Calculated properties

At the SCAN+rVV10 level, Rb2NaCaF6 (Fm-3m) (at 6 GPa) shows a volume of 15 A^3/atom.

At the PET-OMat-S (machine-learned potential) level, Ba2AlTaO6 (Fm-3m) (remark: without LO-TO splitting) shows a highest phonon wavenumber at q = 0 (without LO–TO splitting) of 747 cm⁻¹.

According to SevenNet-0 (machine-learned potential), BaZrAs2O8 (P-3) has a volume of 17 A^3/atom.

At the optB88-vdW level, LuTlS2 (R-3m) shows a volume of 25 A^3/atom.

According to r²SCAN, SrCaNb2N2O4 (I4mm) (remark: doubtful: the cell and its end members may not have kept one structure) has a mixing energy relative to SrNbNO2 and CaNbNO2 in the P4mm structure of 2.039 meV atom⁻¹.

According to GGA-PBEsol, Ti4AuGaC2 (P-6m2) has a bulk elastic modulus of 163 GPa.

According to GGA-PBEsol, KYPo2 (P63/mmc) has an elastic Debye temperature θD of 157.6 K.

According to SevenNet-0 (machine-learned potential), MoNi3 (P63/mmc) (remark: without LO-TO splitting) has a highest phonon wavenumber at q = 0 (without LO–TO splitting) of 265 cm⁻¹.

At the LDA level, ScRh2In (Fm-3m) shows an electronic density of states near the Fermi level (within about 0.2 eV) of 0.218 states/eV per atom and an average Fermi velocity of 4.628 10⁵ m/s.

At the r²SCAN level, GeSiC2 (P-4m2) (ε_biax = -1.2% in the (001) plane) (remark: without LO-TO splitting) shows a highest phonon wavenumber at q = 0 (without LO–TO splitting) of 815 cm⁻¹.

At the r2SCAN+SOC level, HfZrNb2Ge2 (I4mm) shows a volume of 18 A^3/atom.

At the HSE level, Ba2AgAs (R-3m) shows a theoretical smallest direct gap of 1.336 eV, a direction-averaged hole mass mh (harmonic mean) of 1.341 m₀, a Voigt–Reuss–Hill shear modulus of 11.38 GPa, a modulus of elasticity (Hill average) of 28.54 GPa, an elastic stiffness coefficient c11 of 40.22 GPa and an elastic stiffness coefficient c12 of 12.22 GPa.

At the r²SCAN level, Sr2SiO4 (Fddd) (remark: without LO-TO splitting) shows a highest phonon wavenumber at q = 0 (without LO–TO splitting) of 902 cm⁻¹.

At the RS-DDH level, InAl2N3 (P-3m1) (P = 6 GPa) shows a theoretical energy gap of 4.1 eV.

At the HSE level, MgRuPdIn (F-43m) (-0.8% biaxial strain in the (111) plane) (remark: without LO-TO splitting) shows a highest phonon wavenumber at q = 0 (without LO–TO splitting) of 287 cm⁻¹.

According to r²SCAN, alpha-Sr2VO4 (I4/mmm) (+0.8% biaxial strain in the (100) plane) has a lowest zone-centre optic mode frequency (negative when imaginary) of 123.7 cm⁻¹.

According to GGA-PBEsol, Mg3Lu (Fm-3m) has a volume of 23 A^3/atom.

At the MACE-MPA-0 (machine-learned potential) level, EuZnSi (P63/mmc) (remark: without LO-TO splitting) shows a highest phonon wavenumber at q = 0 (without LO–TO splitting) of 264 cm⁻¹.

Experiment gives unstrained HfS3 (P21/m) a band gap of 1.95 eV. At the rev-vdW-DF2 level, HfS3 (P21/m) (-3% uniaxial strain along [010]) shows a theoretical energy gap of 0.8 eV.

According to B1WC, In3Al3P2Sb4 (P3m1) has a volume of 28 A^3/atom.

According to r²SCAN, Sr2TiGeO6 (Fm-3m) (remark: doubtful) has an electron effective mass m* of 1.65 m₀.

According to MACE-MPA-0 (machine-learned potential), Sr4In6O12Te (I-43m) has an E_form of -2.0 eV atom⁻¹.

At the PET-MAD-S 1.6+D3(BJ) (machine-learned potential) level, LuSe2 (C2/m) shows a volume of 25 A^3/atom.

At the HSE12s+SOC level, SrCu2Te2 (I4/mmm) shows a theoretical energy gap of 1.1 eV.

According to MS-PBEl, RbLiCu2Br4 (I222) has a volume of 34 A^3/atom.

At the r²SCAN level, ScTiB4 (Immm) shows a theoretical energy gap of 0.0 eV.

According to HSE, BeNaAgSiSe4 (I-4) (uniaxially strained by -2.4% along [110]) has a theoretical smallest direct gap of 2.728 eV.

According to PET-OMat-S (machine-learned potential), In4N3As (Pm) (remark: without LO-TO splitting) has a highest phonon wavenumber at q = 0 (without LO–TO splitting) of 496 cm⁻¹.

At the DD-RSH-CAM level, Cs2RbScF6 (Fm-3m) (lattice fixed to that of Cs2RbAlF6) shows a theoretical smallest direct gap of 13.23 eV.

According to HSE03, KLiS (P63/mmc) has a theoretical energy gap of 3.6 eV.

As measured, unstrained ZrNi5 (AuBe5 type, F-43m) has a band gap of 0 eV (a metal, no gap). At the GGA-PBEsol level, ZrNi5 (Cmmm) (uniaxially strained by +1.6% along [010]) shows a theoretical energy gap of 0.0 eV.

According to r²SCAN, Zr6CO5 (P4/mmm) has a volume of 13 A^3/atom.